Calculated properties

| Crystal | Space group | Functional | Remark | Compression modulus [GPa] | lab value |
|---|---|---|---|---|---|
| cubic RbCuF3 | - | PET-OMat-S (machine-learned potential) | - | 69 | - |
| Al3PAs2 | P3m1 | GGA-PBEsol | - | 77 | - |
| HfW4C5 | P-6m2 | MACE-MPA-0 (machine-learned potential) | - | 406 | - |
| antiperovskite Sc3InN | Pm-3m | GGA-PBEsol | - | 115 | - |
| ZnGeN2 | R3m, rhombohedral | RPBE | - | 127 | - |
| zinc-blende SiGe | - | GGA-PBE | - | 74 | - |
| TiMoCo6 | P4/mmm, tetragonal | SevenNet-0 (machine-learned potential) | - | 193 | - |
| BeTeO4 | I-4, tetragonal | MACE-MPA-0 (machine-learned potential) | - | 27 | - |
| ZrGeO4 | I-4m2 | PET-OMAD-S (machine-learned potential) | - | 178 | ZrGeO4 (I41/a): bulk modulus 238 GPa |
| In4PN3 | P-43m, cubic | GFN1-xTB (tight binding) | - | 73 | - |
| Hf3Ru3BiAs2 | P3, trigonal | MACE-MPA-0 (machine-learned potential) | - | 173 | - |
| Rb2IBr | P4/mmm, tetragonal | GGA-PBE | - | 12 | - |
| Ga4TeSe2S | P3m1, trigonal | PBE+D3(BJ) | - | 30 | - |
| MoP | P-6m2, hexagonal | PET-OMAD-S (machine-learned potential) | - | 218 | bulk modulus 213 GPa (WC-type hexagonal, powder, 300 K, high-pressure synchrotron XRD) |
| Pd3Ge | Pm-3m | PET-OMat-S (machine-learned potential) | - | 169 | - |
| FeCoNi | P3m1 | PET-OMat-S (machine-learned potential) | - | 168 | FeCoNi (alloy, Fm-3m): bulk modulus 177 GPa (from single-crystal sound velocities) |
| CdHgSe2 | Cm | GGA-PBEsol | - | 52 | - |
| Al4P2AsSb | Pmm2 | GFN1-xTB (tight binding) | - | 70 | - |
| In3Ga4Sb7 | R3m, rhombohedral | PET-OMAD-S (machine-learned potential) | - | 44 | - |
| GaAl2AsSb2 | P3m1, trigonal | DFT-LDA | - | 61 | - |
| RuCoB2 | P2_1/m, monoclinic | MACE-MPA-0 (machine-learned potential) | doubtful: it relaxed to a cell whose proportions differ from the given one's by over 8% | 296 | - |
| full-Heusler MnNi2Sn | - | MACE-MPA-0 (machine-learned potential) | - | 146 | - |
| WSiC2 | P3m1, trigonal | PET-OMat-S (machine-learned potential) | - | 220 | - |
| BiTaS2 | R-3m, rhombohedral | PET-OMAD-S (machine-learned potential) | - | 95 | - |
| AgCo2Sn | Pmm2, orthorhombic | MACE-MPA-0 (machine-learned potential) | - | 98 | - |
| alpha′-FeCo | - | GGA-PBE | - | 191 | bulk modulus 188 GPa (300 K) |
| SnCSi | C2/m, monoclinic | PET-OMat-S (machine-learned potential) | - | 104 | - |
| Co2Ni2GeSi3 | Pm, monoclinic | SevenNet-l3i5 (machine-learned potential) | doubtful: it relaxed to a cell whose proportions differ from the given one's by over 8% | 166 | - |
| HfZn2Ge | P4/mmm, tetragonal | r²SCAN | - | 115 | - |
| Ga3AlSbAs3 | Pm | GFN1-xTB (tight binding) | - | 58 | - |
| PbMgSb4O12 | P-31m, trigonal | SevenNet-l3i5 (machine-learned potential) | - | 99 | - |
| SrLa2P2Cl2 | Cc | PET-MAD-S 1.6 (machine-learned potential) | - | 41 | - |